Calculated properties

Task: estimate the PET-OMat-S (machine-learned potential) result for a neutral La-on-Au antisite defect in Au<sub>2</sub>LaSi<sub>2</sub> (#139) (25-atom simulation cell, with respect to the elemental phases) (remark: doubtful: the cell, or its vacuum, may be too small for this result).
Answer: formation energy 1.68 eV

Task: estimate the DFT (LDA) result for AsIn<sub>4</sub>PSb<sub>2</sub> (#6).
Answer: polycrystalline longitudinal sound velocity 3.890 km s⁻¹, transverse sound velocity v<sub>t</sub> of the polycrystalline aggregate 2.051 km s⁻¹ and elastic-constant Debye temperature T<sub>D</sub> 219.9 K

Task: estimate the PET-OMAD-S+D3(BJ) (machine-learned potential) result for the (100) surface of GaAl4P5 (Imm2) (3.9 Å film).
Answer: surface formation energy 1.08 J/m^2

Q: What does DFT-r2SCAN give for Cd<sub>5</sub>S<sub>4</sub>Se<sub>2</sub>Te<sub>2</sub>Zn<sub>3</sub> (#8)?
A: The electron band mass is 0.13 mₑ.

Task: estimate the rev-vdW-DF2 result for an isolated sheet of HfS<sub>4</sub>Sn (#10) (2 layers thick).
Answer: E<sub>vac</sub> − E<sub>VBM</sub> 6.72 eV

Task: estimate the PET-MAD-S 1.6 (machine-learned potential) result for an isolated sheet of MoSeTe.
Answer: maximum zone-centre vibrational frequency of the computational cell 313.8 cm-1

Task: estimate the PBE+rVV10L result for the (11-20) surface of LiNiSSe (P3m1) (5.2 Å film).
Answer: electronic DOS in a window of about ±0.2 eV centered on the Fermi energy 0.708 states/eV per atom

Task: estimate the DFT (LDA) result for substitutional Pd on the Pt site in PtRu (#123) (12.5% Pd doping, -1.6% biaxial strain in the (001) plane).
Answer: electronic DOS in a window of about ±0.4 eV centered on the Fermi energy 1.285 states/eV per atom

Task: estimate the PET-MAD-S 1.6 (machine-learned potential) result for Al<sub>5</sub>P<sub>3</sub>Sb<sub>2</sub>(11-20) surface (#160) (8.2-Å-thick slab).
Answer: surface formation energy 0.68 J/m^2

Q: What does DFT-r2SCAN give for substitutional As on the Sn site in cubic niobium stannide (25% As-doped) (remark: doubtful)?
A: The electronic DOS in a window of about ±0.4 eV centered on the Fermi energy is 0.853 states/eV per atom.

Task: estimate the PET-OMAD-S (machine-learned potential) result for a neutral Se-on-S antisite defect in MoS<sub>2</sub>Se<sub>2</sub>Ta (#187) (24-atom simulation cell, with respect to the elemental phases) (remark: doubtful: it includes the strain energy of another functional's geometry).
Answer: formation energy 0.51 eV

Q: What does DFT (LDA) give for a neutral O vacancy in stishovite (SiO2) (P42/mnm) (24-atom cell)?
A: The average outward breathing displacement of the defect's nearest neighbours is -0.053 Å and the displacement d<sub>max</sub> of the most displaced host atom is 0.077 Å.

Q: What does rSCAN give for GeLi<sub>4</sub>O<sub>2</sub>S<sub>2</sub> (#63)?
A: The electron band mass is 0.73 mₑ.

Task: estimate the PET-MAD-S 1.6 (machine-learned potential) result for the (11-20) surface of Al2PAs (P3m1) (11.8 Å film).
Answer: surface formation energy 0.82 J/m^2

Task: estimate the DFT (LDA) result for Al<sub>2</sub>As<sub>5</sub>GaIn<sub>2</sub>(010) surface (#8) (8.3-Å-thick slab).
Answer: E<sub>vac</sub> − E<sub>VBM</sub> 5.32 eV

In the lab, bulk AlSb (F-43m) shows a band gap of 1.58 eV (indirect).
Task: estimate the DFT-PBEsol result for zinc blende aluminum antimonide(110) surface (15.2-Å-thick slab).
Answer: theoretical E<sub>g</sub> 0.45 eV

Task: estimate the optB88-vdW result for a (110)-oriented film of strontium fluoride (t ≈ 8 Å, outermost Sr atoms replaced with Ba).
Answer: theoretical minimum direct band gap 5.163 eV

Task: estimate the DFT-PBEsol result for the (010) surface of In2GaAlP4 (Cm) (10.0 Å film).
Answer: E<sub>vac</sub> − E<sub>VBM</sub> 5.37 eV

Task: estimate the MACE-MPA-0 (machine-learned potential) result for a sheet of La2O2Bi2SeS3 (remark: doubtful: the cell and its end members may not have kept one structure).
Answer: mixing enthalpy ΔH<sub>mix</sub> with respect to LaOBiS<sub>2</sub> and LaOBiSe<sub>2</sub> in the same 2D structure 12.33 meV per atom

Q: What does GLLB-SC give for GeHfO4 (Cmmm)?
A: The theoretical E<sub>g</sub> is 3.69 eV.

Q: What does DFT-PBE give for tricobalt tetraselenide(001) surface (#12) (10.7-Å-thick slab)?
A: The average nearest-neighbor distance is 2.312 Å, the separation of the film's two opposite outermost atomic planes is 10.04 Å and the shortest interatomic distance is 2.239 Å.

Task: estimate the DFT-PBE result for a neutral Te-site vacancy in ReSTe (#119) (24-atom simulation cell, with respect to the elemental phases).
Answer: formation energy 2.22 eV

Task: estimate the DFT-PBEsol result for CGe<sub>4</sub>Si<sub>5</sub> (#160).
Answer: electronic DOS in a window of about ±0.4 eV centered on the Fermi energy 0.098 states/eV per atom

Task: estimate the DFT-PBEsol result for CuNi (#129).
Answer: enthalpy of formation 0.02 eV per atom

Q: What does HSE06@PBE give for a sheet of Sb6SSe4Te4 (Cm) (2 layers)?
A: The theoretical E<sub>g</sub> is 0.69 eV.

Q: What does PET-OMAD-S+D3(BJ) (machine-learned potential) give for In<sub>2</sub>SSe (#160)?
A: The enthalpy of formation is -0.50 eV per atom.

Task: estimate the WC result for substitutional Au on the Hg site in HgS<sub>2</sub>Zn (#186) (sublattice concentration 1/8) (remark: doubtful: the moment doesn't fit the electron count, so bands are partly filled on this k-mesh).
Answer: net magnetic moment of the simulation cell (spin only) 0.555 μ_B and largest on-site spin moment 0.134 μ_B

Task: estimate the DFT-PBEsol result for a neutral In-site vacancy (site 1 of 2) in indium sesquioxide (#61) (periodic cell with 40 atoms).
Answer: net magnetic moment of the simulation cell (spin only) 3 μ_B and largest on-site spin moment 0.736 μ_B

Q: What does DFT-PBE give for the (100) surface of YTaGa6 (I4mm) (8.0 Å film) (remark: doubtful: the cells may differ in a second way, such as a distortion that only some of them made, so their differences needn't come from the stated change)?
A: The electron work function is 4.08 eV.

Q: What does PET-OMAD-S (machine-learned potential) give for AuCuSb<sub>2</sub> (#164)?
A: The volume is 20.9 Å^3/atom.

When undoped BP (F-43m) is measured, the band gap is 2.0 eV (300 K).
Q: What does PBE+D3 give for substitutional As on the P site in boron phosphide (#119) (doped at 1 in 16, biaxially strained by +1.6% in the (001) plane)?
A: The theoretical largest E<sub>g</sub> near the Fermi energy is 0.883 eV and the theoretical energy gap between occupied and unoccupied states is 0.883 eV.

Q: What does PET-OMat-S (machine-learned potential) give for C<sub>2</sub>SiW (#160)?
A: The enthalpy of formation is 0.27 eV per atom.